trigonal Sn$_{3}$SSe$_{5}$ in P3m1, neutral Se vacancy (VSe) (site 1 of 5), pure-element reservoirs, 36-atom supercell
functional: vdW-DF-cx
remark: doubtful: it includes the strain energy of another functional's geometry
formation energy: 1.33 eV

fluorite-type AuIn$_{2}$, Ag replacing Au (AgAu), 1 of 8 replaced
functional: GGA-PBE
substitution energy E$_{sub}$: 0.66 eV

alpha-GeSe in Pnma, sheet, 4 layers
functional: rev-vdW-DF2
valence band maximum below the vacuum level: 4.73 eV
measured: GeSe (orthorhombic (GeS-type, Pnma)): ionisation energy 5.47 eV (photoemission)

Mg2Zn2S3Se in P3m1, (11-20) surface, 7.9 Å film
functional: r²SCAN
valence band maximum below the vacuum level: 6.23 eV

trigonal GaAlAsSb in P3m1, O replacing As (OAs) (next to 4 Al), doped with 12.5% oxygen
functional: GGA-PBE
cell parameter a: 4.222 Å
c-axis length: 13.62 Å
avg. dopant–NN distance (4 neighbors): 2.331 Å
ΔV/V (per-atom volumes): -1.547 %

monoclinic BiSb$_{3}$SeTe$_{5}$ in Cm, freestanding sheet, thickness of 2 layers
functional: LDA
remark: doubtful
valence band maximum below the vacuum level: 4.89 eV

monteponite (cadmium monoxide)
functional: SevenNet-0 (machine-learned potential)
atomic volume: 13.7 Å³/atom
measured: volume 12.94 Å³/atom (diffraction)

LuYSe2F2 in R-3m
functional: LDA (VWN)
theoretical largest E$_{g}$ near the Fermi energy: 1.645 eV
theoretical electronic gap between occupied and empty levels: 1.645 eV

zinc monoxide
functional: GGA-PBE
atomic volume: 12.3 Å³/atom
measured: volume 11.90 Å³/atom (293 K, diffraction)

orthorhombic WMoTe$_{4}$ in Pmmn
functional: LDA
remark: doubtful: it includes the strain energy of another functional's geometry
formation energy per atom: -0.19 eV/atom

KCoO2 in I-4, neutral Co vacancy, 32-atom cell, from the pure elements
functional: GGA-PBE
remark: doubtful
formation energy: 2.56 eV

(0001)-oriented hexagonal niobium disilicide surface, film 11.0 angstroms in thickness
functional: r²SCAN
remark: doubtful: it includes the strain energy of another functional's geometry
specific surface energy: 2.40 J/m2

(0 0 1)-oriented wolframite-type scandium orthotantalate surface, film 7.7 angstroms in thickness
functional: GGA-PBEsol
valence band maximum below the vacuum level: 6.53 eV

rhombohedral HfVH$_{4}$ in R-3m
functional: GGA-PBE
spin polarization near the Fermi level: 8.72 %

monoclinic WMoS$_{2}$Se$_{2}$ in Cm, freestanding sheet, layer number N = 1
functional: optB88-vdW
remark: doubtful
valence band maximum below the vacuum level: 5.24 eV

NaAgSc2Te4 in P4/mmm, I substituting for Te (next to 2 Ag and 4 Sc), 1 in 16
functional: PET-OMat-S (machine-learned potential)
substitution energy E$_{sub}$: 0.28 eV